Calculated properties

Calculations on AlB<sub>4</sub>Sb<sub>5</sub> in No. 160 with GGA-PBEsol yield a density of 5.691 g/cm³, a mean distance to the nearest neighbour of 2.303 Å, a lattice constant a of 3.781 Å, a lattice constant c of 47.99 Å and a mean distance from the Sb site to its first shell of neighbours of 2.295 Å.
Calculations on AlN in Pa-3 with GGA-PBEsol yield an elastic constant C44 of 100.7 GPa.
Calculations on InAlP2 in R3m (+2% biaxial strain in the (0001) plane, other dimensions held) with r²SCAN yield an electron effective mass of 0.13 electron masses.
With GGA-PBEsol, we obtain for W<sub>2</sub>NbTaO<sub>8</sub> in No. 35 (biaxial ε<sub>∥</sub> = +2%, (010) plane) (remark: doubtful: the cells may differ in a second way, such as a distortion that only some of them made, so their differences needn't come from the stated change) a volume of 11.7 Å³ per atom.
With WC, we obtain for TaRuBa<sub>2</sub>O<sub>6</sub> in No. 123 a magnetic moment of 0.10 μB per atom.
Calculations on Ti<sub>2</sub>LaLiO<sub>6</sub> in No. 121 (under an applied pressure of 3 GPa) with PET-OMat-S (machine-learned potential) yield a volume of 11.3 Å³ per atom.
With r²SCAN, we obtain for Nb<sub>2</sub>Ta<sub>3</sub>TiC<sub>3</sub> in No. 8 (biaxial ε<sub>∥</sub> = +1%, (001) plane) a lattice constant a of 11.22 Å, a lattice constant b of 3.155 Å, a lattice constant c of 7.341 Å, a density of 10.73 g/cm³, a mean distance to the nearest neighbour of 2.167 Å and a shortest distance from Ta to its first shell of neighbours of 2.154 Å.
With HSE06@PBE, we obtain for Al3P2As in Imm2 a theoretical smallest direct gap of 2.276 eV.
Calculations on cubic perovskite VBaO<sub>3</sub> with r²SCAN (remark: doubtful) yield a volume of 12.2 Å³ per atom.
With r²SCAN, we obtain for InSc<sub>4</sub>YN<sub>6</sub> in No. 8 (-3% [010] uniaxial strain) a volume of 12.1 Å³ per atom.
Calculations on GaBNAs in No. 187 (+1% [11-20] uniaxial strain) with PBE+D3(BJ) yield a lattice constant a of 3.294 Å, a lattice constant c of 6.769 Å, a density of 4.395 g/cm³, a mean distance to the nearest neighbour of 1.904 Å, a shortest distance from B to its first shell of neighbours of 1.903 Å and a longest distance from B to its first shell of neighbours of 1.910 Å.
Calculations on Ni4GeSi3 in Amm2 (+0.75% biaxial strain in the (001) plane) with r²SCAN yield a lattice constant a of 3.231 Å, a lattice constant b of 6.312 Å, a lattice constant c of 9.335 Å, a density of 6.831 g/cm³, a mean distance to the nearest neighbour of 2.318 Å and a shortest distance from Ni to its first shell of neighbours of 2.309 Å.
Calculations on Mo<sub>4</sub>S<sub>3</sub>Se<sub>5</sub> in No. 156 (biaxial ε<sub>∥</sub> = +0.8%, (0001) plane) with PBE+D3(BJ) yield a theoretical smallest direct gap of 1.024 eV.
Calculations on Al1 Bi2 Fe1 O6 in C2/m with DFT-LDA (remark: doubtful) yield a largest spin moment on one atom of 2.093 μB.
With EAM (force field), we obtain for PdCoFe<sub>4</sub> in No. 6 (remark: doubtful: it relaxed to a cell whose proportions differ from the given one's by over 8%) a lowest optical phonon at the zone centre (negative if imaginary) of 86.74 cm⁻¹.
With GGA-PBE, we obtain for rock-salt titanium monocarbide in No. 225 (+1% [001] uniaxial strain) (remark: without LO-TO splitting) a highest zone-center phonon of 518 cm⁻¹.
With GGA-PBE, we obtain for Ge<sub>4</sub>Si in No. 74 a theoretical band gap of 0.31 eV. Measurements on Ge0.8Si0.2 (diamond, random alloy, Fd-3m) find a band gap of 0.85 eV (300 K).
Calculations on Zn<sub>3</sub>MgSeTe<sub>3</sub> in No. 156 (under an applied pressure of 3 GPa) with r2SCAN+SOC yield a theoretical smallest direct gap of 0.863 eV.
With MACE-MPA-0 (machine-learned potential), we obtain for K<sub>3</sub>SbCl<sub>6</sub> in No. 225 a volume of 35.9 Å³ per atom.
Calculations on Mg<sub>2</sub>PCl in No. 160 with PBEsol+D3(BJ) yield a formation energy of -0.83 eV per atom.
With GGA-PBE, we obtain for delafossite CoPdO<sub>2</sub> (+2.4% [11-20] uniaxial strain, lateral dimensions fixed) an energy relative to the unstrained cell of 4.979 meV/atom and a uniaxial stress, positive in tension of 6.575 GPa.
Calculations on nickel with r2SCAN+rVV10 yield a theoretical band gap of 0.00 eV. As measured, it has a band gap of 0 eV (a metal, no gap).
Calculations on AlScGeO in No. 166 with DFT-LDA (remark: doubtful: it includes the strain energy of another functional's geometry) yield a formation energy of -1.63 eV per atom.
With Stillinger-Weber (force field), we obtain for Hg<sub>3</sub>Cd<sub>3</sub>S<sub>5</sub>Se in No. 156 (biaxial ε<sub>∥</sub> = -2%, (0001) plane) an energy relative to the unstrained cell of 7.920 meV/atom and a mean in-plane stress, positive in tension of -2.548 GPa.